r2SCAN run on tetragonal Sn5SSe2Te2 [#107] (remark: doubtful: the gap is so narrow that the bands may be inverted) finished: electron band mass = 0.17 m0
HSE06 run on Rb2Sb2STe2Se [P1] finished: ΔH_f = -0.66 eV atom⁻¹
r2SCAN run on cubic ZnMg3O4 [#221], -1.5% uniaxial deformation along [111] finished: calculated smallest valence-to-conduction band gap at the same k-point = 4.293 eV
SCAN+rVV10 run on TiNbAu [P4/nmm], at 8 GPa finished: mean density of states in a window of roughly ±0.2 eV centred on E_F = 0.805 states/eV per atom
HSE06 run on rhombohedral Ag3Rb2FrAs2 [#166] finished: calculated smallest valence-to-conduction band gap at the same k-point = 1.967 eV
PET-OMat-S (machine-learned potential) run on monoclinic AuAg2Pd6Lu3 [#12] finished: bulk elastic modulus = 122 GPa
PBEsol run on trigonal Cs6OTeS [#156] finished: ε_∞ (isotropic average) = 4.528, direction-averaged n(0) = 2.128, refractive index difference n_e − n_o = 0.010
r2SCAN run on tetragonal Y2La3Mg [#123] (remark: doubtful: it relaxed to a cell whose proportions differ from the given one's by over 8%) finished: elastic constant C33 = 36.93 GPa, elastic constant C44 = 27.66 GPa, isotropically averaged Drude plasma energy = 3.148 eV, free-carrier plasma energy in the ab plane = 3.574 eV, c-axis Drude plasma frequency = 2.044 eV, mean ρ_0 × λ over crystal directions = 15.61 10⁻¹⁶ Ω m²
PBEsol run on cubic CuNi4Zr [#216] finished: electron-phonon resistivity at 300 K = 14.9 uOhm cm
LDA+U run on tetragonal TiSiO4 [#82] (remark: doubtful) finished: harmonic mean of the directional hole effective masses = 1.601 m0
PET-OMAD-S (machine-learned potential) run on tetragonal SnHfTe4 [#82] (remark: doubtful) finished: mean phonon thermal conductivity κ_ph at a temperature of 300 K = 0.222 W m-1 K-1, lattice thermal conductivity perpendicular to the c axis at 300 K = 0.209 W m-1 K-1, κ_L,c(300 K) = 0.248 W m-1 K-1, direction-averaged lattice contribution to the thermal conductivity at 300 K with every element isotopically pure = 0.221 W m-1 K-1
RS-DDH+SOC run on tetragonal PbSr2O4 [#139] finished: calculated VBM–CBM gap = 3.15 eV [experimental value: PbSr2O4 (Pbam): optical gap = 1.75 eV (roughly, at room temperature, by diffuse reflectance, on a powder)]
PBEsol run on Na2O [P42/mnm] (remark: without LO-TO splitting) finished: highest-frequency Γ mode without LO–TO splitting = 348 cm⁻¹
HSE06+D3 run on CaAl2S4 [R-3m], +1.5% shear strain between [1-100] and [0001] finished: calculated VBM–CBM gap = 2.78 eV [experimental value: unstrained CaAl2S4 (Fddd): band gap = 4.63 eV (single crystal, 300 K, optical energy gap)]
r2SCAN run on Ti3HfAl2C2 [P3m1] finished: ρ = 5.703 g/cm3, avg. NN distance r_NN = 2.325 Å, a = 3.113 Å, unit-cell edge length c = 13.88 Å, ⟨d⟩ from the Hf site to its 3 NNs = 2.228 Å
PBEsol run on CoAlSi [F-43m] finished: min. optical phonon freq. at Γ (imag. as negative) = 294.4 cm⁻¹, electron-phonon coupling strength λ = 0.629, average distance an electron travels between collisions at 300 K = 5.188 nm
HSE06 run on tetragonal Au8Ni [#139] (remark: without LO-TO splitting) finished: highest-frequency Γ mode without LO–TO splitting = 145 cm⁻¹
PET-OMat-S (machine-learned potential) run on monoclinic Ga2Te2S [#9] finished: Hill shear modulus = 13.56 GPa, E_VRH = 32.74 GPa, frequency of the highest optical mode at Γ in the computed cell = 319.7 cm⁻¹, excess enthalpy over a mechanical mixture of I41md Ga2S3 and I41md Ga2Te3 = -10.17 meV per atom, ν_H = 0.207, aggregate compressional wave velocity V_P = 2.851 km s⁻¹
HSE06 run on trigonal Al3Zr3Si2C4 [#164] finished: min. optical phonon freq. at Γ (imag. as negative) = 10.17 cm⁻¹
HSE06 run on orthorhombic Ga2In2YN5 [#44] finished: atomic volume = 14.2 A^3/atom
HSE06 run on trigonal Zn6S3Se2Te [#156], +0.75% (0001) biaxial strain finished: strain component in the direction normal to (0001) = -0.436 %
r2SCAN run on orthorhombic Mg2BaSe2S [#44] finished: atomic volume = 25.3 A^3/atom
r2SCAN run on triclinic CaBa2B2Se4S2 [#2] finished: atomic volume = 26.5 A^3/atom
PBEsol run on LaZn2AlGe [Imm2] finished: bulk elastic modulus = 83 GPa